PBE gives zinc-blende BeO ((111) in-plane biaxial strain of +1.6%, no out-of-plane cell relaxation) a strain energy E_s of 5.637 meV per atom and an average in-plane normal stress (+ tensile, − compressive) of 8.251 GPa.
PBE+U predicts that Al₃Co₅O₉F (space group Pm, no. 6) has a V/N of 11.9 Å^3/atom.
LDA gives Hf4S7Se (space group P3m1) a calculated minimum direct energy gap of 0.770 eV.
HSE06 gives SnTiSe₄ (space group P3m1, no. 156) (ordered P3m1 structure with 50% unlike-atom pairs) a calculated band gap E_g of 0.00 eV.
r²SCAN predicts that SnTiPbSrO₆ (space group Pmm2, no. 25) (remark: without LO-TO splitting) has an ω_max(Γ) of 785 cm^-1.
PBEsol predicts that Ni₃Pt₂Fe (space group P4/mmm, no. 123) (+2% equibiaxial strain in (001)) has an a-axis lattice constant of 2.688 Å, a length of lattice vector c of 10.27 Å, a crystal density of 13.92 g cm⁻³, an average nearest-neighbor distance ⟨d_NN⟩ of 2.524 Å, a smallest first-neighbour distance of platinum of 2.595 Å and a longest Pt–neighbour distance in the first coordination sphere of 2.688 Å.
PBE predicts that ordered Hf₀.₅Ti₀.₅O₂ (space group P4̄m2, no. 115) (pressurized to 6 GPa) (remark: doubtful) has a hole effective mass (harmonic mean over directions) of 1.173 mₑ.
revTPSS predicts that TaWSe2Te2 (space group P-6m2) (-3% uniaxial strain along [1-100]) has a near-Fermi-level density of states (DOS, window half-width ≈ 0.2 eV) of 0.545 states/eV per atom.
PET-OMAD-S (machine-learned potential) predicts that cubic SrTiO3 (space group Pm-3m) (at 5 GPa) has a V/N of 11.5 Å^3/atom. Experimentally, SrTiO3 (Pm-3m) at ambient pressure has a volume of 11.91 Å³/atom (diffraction).
PET-OMat-S (machine-learned potential) predicts that Ni₃Co₃Li₂C₂ (space group P4̄m2, no. 115) has a lowest zone-center optical phonon frequency (negative if imaginary) of 104.0 cm^-1.
PET-OMAD-S (machine-learned potential) gives MoWGe₂Si₂ (space group Amm2, no. 38) (+3% equibiaxial strain in (001)) a V/N of 14.8 Å^3/atom.
RPBE gives Na₆S₅O (space group P31m, no. 157) (+2.4% equibiaxial strain in (0001)) an electron band mass of 0.36 mₑ.